Calculated properties

Within r²SCAN, the (211) surface of ZrInAl2 (I4/mmm) is found to have a surface energy of 1.3 J m-2. Ca11Si4O19 (Cm) was studied in HSE06, where its calculated minimum direct band gap equals 4.85 eV. Within r2SCAN+rVV10, AgHIF (Cmc21) is found to have a bulk elastic modulus of 14 GPa. Within r²SCAN, TiTa15Pt16Ga16 (I-43m) is found to have a modulus of elasticity in shear of 67 GPa and a modulus of elasticity of 179 GPa. Within HSE06 without dispersion (on r2SCAN+rVV10's structures), the bismuth chromium oxide Bi2Cr5O18 (C2) (scheme: MBD-FI, parts: layers) is found to have an E_exf (HSE06, no dispersion) of -1.8 meV Å⁻². La3AgSiSe7 (P63) was studied in r2SCAN+rVV10, without spin-orbit coupling, averaged at 300 K, over all directions, where its avg. m_h* equals 1.54 mₑ. the calcium lanthanum zirconium oxide CaLa2ZrO6 (Ibca) was studied in r²SCAN, where its ΔE_f equals -3.6 eV atom⁻¹. TaW (Fd-3m) was studied in r²SCAN, where its average volume per atom equals 17 A^3/atom. Within r²SCAN, the La3TaSe3S4(21-30) surface (P63) is found to have a surface energy of 0.6 J m-2. AlSi2P (R3m) was studied in HSE06, where its calculated minimum direct band gap equals 2.28 eV. Within r2SCAN+rVV10, RbZnHTe (P21/m) is found to have a mass density of 3.93 g/cm³, a decomposition energy ΔE_d (compound minus competing phases) of 49 meV per atom and a cohesive energy per atom of 2.44 eV atom⁻¹. chalcopyrite AgAlSe2 (I-42d) was studied in r²SCAN, where its average volume per atom equals 25 A^3/atom. Measurements on it find a volume of 23.83 Å³/atom (diffraction). Within PBEsol, Ta2Te (P4/nmm) is found to have a ΔE_f of -0.2 eV atom⁻¹. the zirconium ruthenium tungsten nitride Zr24RuW7N48 (Cm) was studied in r²SCAN, where its average volume per atom equals 12 A^3/atom. the titanium tantalum carbide Ti4TaC5 (I4/m) (slab: large) was studied in r²SCAN, where its ΔE_H* (r2SCAN) equals -0.26 eV, its ΔE_Cl* (r2SCAN) equals -0.78 eV and its hydrogen adsorption energy minus chlorine adsorption energy with the r2SCAN meta-GGA functional equals 0.53 eV. Within r²SCAN, the lanthanum cobalt antimonide LaCoSb2 (P4/nmm) is found to have a total magnetic moment per atom of 0.0 Bohr magnetons per atom.